First-principles data

MgCuGaSn3As6 (P21) by r²SCAN+rVV10 -> bulk modulus 59 GPa
orthorhombic NaBa4Sb3 (Pnma, No. 62) by r²SCAN+rVV10 -> formation energy -1.16 eV/atom
NaMgAl3TiSi2O12 (C2) by hybrid DFT (HSE06) -> calculated least direct gap 5.37 eV
CaCdO2 (Fd-3m) by hybrid DFT (HSE06) -> calculated band gap 3.47 eV; vs expt.: Cd0.5Ca0.5O (alloy, Fm-3m): optical gap 2.83 eV
orthorhombic ErScNi (Pnma, No. 62) by BEEF-vdW (remark: 4f moments left out) -> net magnetic moment 0.00 μB/atom
orthorhombic Ba2In2O5 (Pbam, No. 55) by r²SCAN+U -> net magnetic moment 0.00 μB/atom
cubic Rb3La2Ta3O12 (Ia-3d, No. 230) by hybrid DFT (HSE06) -> calculated least direct gap 6.04 eV, calculated band gap with spin-orbit coupling 6.02 eV, density 5.61 g/cm³, energy above competing phases 35 meV/atom
tetragonal Ni2CuSi (I4/mmm, No. 139) by DFT (PBEsol) -> shear modulus 64 GPa, Young's modulus 174 GPa
hexagonal Ca2MgTe3 (P6_3/mmc, No. 194) by DD-RSH-CAM with spin-orbit coupling -> calculated excess of the least direct gap over the band gap by DD-RSH-CAM 0.61 eV
monoclinic Ir2SbAsS2 (P2_1, No. 4) by hybrid DFT (HSE06) -> calculated least direct gap 2.51 eV, calculated band gap with spin-orbit coupling 1.73 eV
CsIr2O6 (Fd-3m) by DFT (r2SCAN) -> formation energy -1.04 eV/atom
ZrTaIr2SnSb (P-4m2), (112) surface by DFT (PBEsol) -> surface energy 2.05 J/m2
tetragonal BaMg3GeN4 (I4/m, No. 87) by DFT (r2SCAN) -> net magnetic moment 0.00 μB/atom
rhombohedral CaLaSb2 (R-3m, No. 166) by DFT (r2SCAN) -> net magnetic moment 0.00 μB/atom
rhombohedral Fe3NiSi4 (R3, No. 146) by DFT (PBEsol) -> formation energy -0.62 eV/atom
trigonal Cr2ZrC6Te4 (P-3m1, No. 164) by DFT (r2SCAN) -> bulk modulus 49 GPa